Task: estimate the PBE0@PBE result for HgTe (space group P3221) (at 0.5 GPa).
Answer: theoretical Eg 1.5 eV
In the lab, HgTe (F-43m) at ambient pressure shows a band gap of 0.0 eV (300 K).

Q: What does GW (G0W0 from PBE) give for SnMoS4 (space group P-6m2) (+1.5% strain applied along the [0001] axis)?
A: The theoretical Eg is 0.5 eV.

Q: What does GW (G0W0 from PBE) give for orthorhombic GeS (space group Pnma)?
A: The theoretical Eg is 1.4 eV.
In experiments on it, the band gap is 1.8 eV (300 K).

Q: What does GW (G0W0 from PBEsol) give for zirconium titanate (space group I-4m2) ((001) in-plane biaxial strain of +1%)?
A: The theoretical Eg is 3.9 eV.
Experiment gives unstrained ZrTiO4 (alloy, Pbcn) a band gap of 3.65 eV (diffuse reflectance at room temperature).

Q: What does GGA-PBE give for β-trigermanium tetranitride (space group P63/m) ((0001) in-plane biaxial strain of -1%)?
A: The theoretical Eg is 1.9 eV.

Task: estimate the PBE0@PBE result for Ca2SnZrO6 (space group Fm-3m).
Answer: theoretical Eg 6.2 eV

Q: What does DFT-LDA give for CdVAsO6 (space group P-1)?
A: The theoretical Eg is 1.3 eV.

Q: What does HSE06@PBE give for tetragonal bismuth(III) oxychloride (space group P4/nmm) (+1% strain applied along the [001] axis)?
A: The theoretical Eg is 3.6 eV.
In experiments on unstrained BiOCl (P4/nmm), the band gap is 3.22 eV.

Task: estimate the GGA-PBEsol result for TiTa3Nb2C3 (space group Cm) ((001) in-plane biaxial strain of -1%).
Answer: theoretical Eg 0.0 eV

Q: What does PBE+D3 give for NaInS2 (space group Pna21)?
A: The theoretical Eg is 2.2 eV.
When NaInS2 (R-3m) is measured, the band gap is 2.3 eV.

Task: estimate the HSE06@PBE result for rock-salt SrTe (space group Fm-3m).
Answer: theoretical Eg 2.4 eV
Measurements on it find a smallest direct gap of 3.6 eV (optical spectroscopy).

Task: estimate the r2SCAN meta-GGA result for Ag6GeCrS8 (space group Pm).
Answer: theoretical Eg 0.3 eV